PBEsol+DMFT gives nickel subselenide (Ni3Se2) (Cmcm) (in the unit cell of Ni3S2) a max. long-lived d moment (PM state) of 0.118 Bohr magnetons, a max. instantaneous d moment of 0.997 Bohr magnetons and a mass enhancement factor of 1.371.
As measured, unstrained CdTiO3 (Pnma) has a band gap of 2.8 eV (powder, diffuse reflectance). evGW0@r²SCAN gives orthorhombic cadmium metatitanate (Pnma) (uniaxial ε_[001] = +1.6%, ε⊥ = 0) a computed band gap of 3.79 eV.
vdW-DF-cx predicts that Y4PdCu2Zn (R-3m) has a DOS near EF (about ±0.2 eV) of 0.603 states/eV per atom.
SevenNet-l3i5 (machine-learned potential) gives ordered In0.5Al0.5Te (Cm) (uniaxial strain ∥ [100]: -1.5%) a cell volume per atom of 33.3 Å³ per atom.
PBEsol predicts that GeSiO4 (I41md) (+3% biaxial strain in the (001) plane) has an E_strain of 18.06 meV per atom and an average of the two in-plane principal stresses (tension taken as positive) of 10.26 GPa.
PBEsol+DMFT gives MnPt4Cu3 (Pmmm) a max. long-lived d moment (PM state) of 3.884 Bohr magnetons and a max. instantaneous d moment of 3.997 Bohr magnetons.
r2SCAN predicts that CsLaGe2O6 (P4/mmm) (in the unit cell of CsLaSn2O6) has an average nearest-neighbor distance ⟨dNN⟩ of 2.210 Å and a mean Ge-site bond distance (CN = 6) of 2.074 Å.
PET-OMAD-S (machine-learned potential) predicts that InAl5Sb6 (Pm) (-0.5% biaxial strain in the (001) plane) has a cell volume per atom of 29.7 Å³ per atom.
PBEsol predicts that Ni2SnCuIn2 (P-6m2) has a minimum optical phonon frequency ω_min at the Γ point (imaginary modes negative) of -85.31 cm-1.
Experimentally, unstrained MnO2 (rutile, P42/mnm) has an ordered moment of 2.34 μB (for Mn, neutron scattering). r2SCAN gives β-MnO2 (P42/mnm) (+1.5% biaxial strain in the (001) plane, other dimensions held) a largest atomic spin magnetic moment of 2.423 Bohr magnetons, an E_strain of 7.060 meV per atom and an average of the two in-plane principal stresses (tension taken as positive) of 7.918 GPa.
SevenNet-0 (machine-learned potential) gives Mg6SnSSe6 (R3m) a minimum optical phonon frequency ω_min at the Γ point (imaginary modes negative) of 33.33 cm-1.
In experiments on Ba2BiTaO6 (R-3), the band gap is 3.2 eV (film, 40 nm, optical absorption). HSE06 predicts that Ba2BiTaO6 (R-3) (at p = 4 GPa) has a computed band gap of 3.51 eV.
r²SCANh predicts that Cs3Na6SbAs2O12 (I222) has a computed band gap of 4.36 eV.
PBEsol predicts that La2IrO5 (I4/m) (biaxial ε∥ = -1.6%, (100) plane) has a cell volume per atom of 14.1 Å³ per atom.
MEAM (force field) gives Cr3FeCo4 (P21/m) a cell volume per atom of 11.4 Å³ per atom.
LDA predicts that manganese aluminium boride MAB phase (biaxial ε∥ = -1.2%, (100) plane) has a net magnetic moment μ of 0.00 μ_B/atom.